Compound & Symmetry & Case & Functional & Remark & Result & measured \\
\hline
As2Bi24O41 & P222, orthorhombic & - & DFT-HSE06 & - & bandgap calculated with spin–orbit coupling (SOC) 2.42 eV & - \\
InS6Sc3 & I4_1/amd, tetragonal & - & DFT-HSE06 & - & bandgap calculated with spin–orbit coupling (SOC) 1.84 eV; density 3.19 g/cc; ΔE vs. competing phases 6 meV/atom & - \\
Ba8HfO24Ti7 & I4mm, tetragonal & - & DFT-HSE06 & - & bandgap calculated with spin–orbit coupling (SOC) 3.39 eV; density 6.34 g/cc; ΔE vs. competing phases 6 meV/atom & - \\
F2OPb2 & P4_2/nmc, tetragonal & gap: HSE06, wavelength: 589, thickness: 500 & HSE06 (with r2SCAN's spin-orbit coupling added) & - & bandgap calculated with spin–orbit coupling (SOC) 3.70 eV; computed difference between the minimum direct and fundamental band gaps including spin–orbit coupling 0.19 eV & - \\
ZrSn7O16 & Immm & - & DFT-HSE06 & - & bandgap calculated with spin–orbit coupling (SOC) 3.36 eV; density 6.72 g/cc; ΔE vs. competing phases 17 meV/atom & - \\
Mg2P4SiSn & I-4, tetragonal & temperature: 900, carriers: electrons, doping: 19 & r2SCAN's bands with HSE06's correction to the gap (with spin-orbit coupling) & - & bandgap calculated with spin–orbit coupling (SOC) 2.33 eV & - \\
Zn5Se4S & R3m & temperature: 900, carriers: holes, doping: 19 & r2SCAN's bands with HSE06's correction to the gap (with spin-orbit coupling) & - & bandgap calculated with spin–orbit coupling (SOC) 2.26 eV & ZnS0.2Se0.8 (P63mc): band gap 2.84 eV (nanostructure, UV-vis absorption edge) \\
O41Sb24V2 & P222, orthorhombic & - & DFT-HSE06 & - & bandgap calculated with spin–orbit coupling (SOC) 2.92 eV & - \\
YAgTe2 & P-421m & gap: G0W0, wavelength: 589, thickness: 500 & G₀W₀@r2SCAN (with r2SCAN's spin-orbit coupling added) & - & bandgap calculated with spin–orbit coupling (SOC) 1.67 eV; computed difference between the minimum direct and fundamental band gaps including spin–orbit coupling 0.03 eV & - \\
AgAlMg2Te4 & I-42m, tetragonal & temperature: 300, carriers: holes, doping: 19 & r2SCAN's bands with HSE06's correction to the gap (with spin-orbit coupling) & - & bandgap calculated with spin–orbit coupling (SOC) 2.49 eV & - \\
chalcopyrite CuGaTe2 & I-42d & temperature: 600, carriers: electrons, doping: 19 & r2SCAN's bands with HSE06's correction to the gap (with spin-orbit coupling) & - & bandgap calculated with spin–orbit coupling (SOC) 1.15 eV & CuGaTe2 (I-42d): band gap 1.24 eV (at about 300 K) \\
β-GaSe & P63/mmc & temperature: 600, carriers: electrons, doping: 19 & r2SCAN's bands with HSE06+D3's correction to the gap (with spin-orbit coupling) & - & bandgap calculated with spin–orbit coupling (SOC) 1.73 eV & GaSe (P63/mmc): band gap 2.01 eV (295 K, photoluminescence peak) \\
Br2I2Nb & Immm, orthorhombic & temperature: 900, carriers: holes, doping: 19 & r2SCAN's bands with HSE06+D3's correction to the gap (with spin-orbit coupling) & - & bandgap calculated with spin–orbit coupling (SOC) 1.60 eV & - \\
AlGa7N8 & P3m1, trigonal & - & DFT-HSE06 & - & bandgap calculated with spin–orbit coupling (SOC) 3.48 eV; density 5.79 g/cc; ΔE vs. competing phases 2 meV/atom & - \\
rock-salt BaO & Fm-3m & temperature: 300, carriers: holes, doping: 19 & r2SCAN's bands with HSE06's correction to the gap (with spin-orbit coupling) & - & bandgap calculated with spin–orbit coupling (SOC) 3.28 eV & band gap 4.0 eV (rocksalt) \\
Li4NbO12Ta3 & R3, rhombohedral & - & r2SCANh & - & bandgap calculated with spin–orbit coupling (SOC) 4.98 eV; density 6.80 g/cc; ΔE vs. competing phases 1 meV/atom & LiNb0.25Ta0.75O3 (alloy, R3c): band gap 4.18 eV (diffuse reflectance) \\
Hf7O16Ti & P-1, triclinic & - & DFT-HSE06 & - & bandgap calculated with spin–orbit coupling (SOC) 4.57 eV & - \\
chalcopyrite MgP2Sn & - & temperature: 900, carriers: electrons, doping: 19 & r2SCAN's bands with HSE06's correction to the gap (with spin-orbit coupling) & - & bandgap calculated with spin–orbit coupling (SOC) 2.12 eV & - \\
BaO12Sr3Zr4 & Pm, monoclinic & - & DFT-HSE06 & - & bandgap calculated with spin–orbit coupling (SOC) 5.12 eV & - \\
Tb7Cu3Te12 & P31m & - & DFT-HSE06 & 4f levels left out & bandgap calculated with spin–orbit coupling (SOC) 0.76 eV & - \\
Ca4MgZn(AsO4)4·4H2O & P-1, triclinic & - & DFT-HSE06 & - & bandgap calculated with spin–orbit coupling (SOC) 5.85 eV & - \\
Ge8SeTe7 & R3m, rhombohedral & - & DFT-HSE06 & - & bandgap calculated with spin–orbit coupling (SOC) 0.53 eV & - \\
HfPbS3 & Pnma, orthorhombic & temperature: 300, carriers: holes, doping: 19 & r2SCAN's bands with HSE06+D3's correction to the gap (with spin-orbit coupling) & - & bandgap calculated with spin–orbit coupling (SOC) 1.68 eV & - \\
CuAlTe2 & I-42d & temperature: 900, carriers: electrons, doping: 19 & r2SCAN's bands with HSE06's correction to the gap (with spin-orbit coupling) & - & bandgap calculated with spin–orbit coupling (SOC) 2.06 eV & CuAlTe2 (I-42d): band gap 2.06 eV \\
Ba3SrCa2W2O12 & P1 & - & DFT-HSE06 & - & bandgap calculated with spin–orbit coupling (SOC) 4.43 eV & - \\
Ga2SSi & I-42d, tetragonal & temperature: 600, carriers: electrons, doping: 19 & r2SCAN's bands with HSE06's correction to the gap (with spin-orbit coupling) & - & bandgap calculated with spin–orbit coupling (SOC) 2.05 eV & - \\
BaO12Sr3Ti4 & P4/mmm, tetragonal & - & r2SCANh & - & bandgap calculated with spin–orbit coupling (SOC) 3.05 eV; density 5.41 g/cc; ΔE vs. competing phases 4 meV/atom & Ba0.25Sr0.75TiO3 (alloy, Pm-3m): band gap 3.4 eV (film, UV-vis spectrophotometry) \\
In10MgO16 & R3m, rhombohedral & - & DFT-HSE06 & - & bandgap calculated with spin–orbit coupling (SOC) 2.49 eV & - \\
Cd3BeTe4 & P-43m & - & derived from HSE06 and from r2SCAN's bands fitted to HSE06's (with spin-orbit coupling) & - & bandgap calculated with spin–orbit coupling (SOC) 1.80 eV & - \\
RaSr3Ti4O12 & P4/mmm & - & r2SCANh & - & bandgap calculated with spin–orbit coupling (SOC) 2.97 eV; density 5.95 g/cc; ΔE vs. competing phases 11 meV/atom & - \\
Nb3O6Ti & R-3, rhombohedral & - & derived from HSE06 and from r2SCAN's bands fitted to HSE06's (with spin-orbit coupling) & - & bandgap calculated with spin–orbit coupling (SOC) 1.39 eV & - \\
STe7Zn8 & F-43m, cubic & - & DFT-HSE06 & - & bandgap calculated with spin–orbit coupling (SOC) 1.39 eV & - \\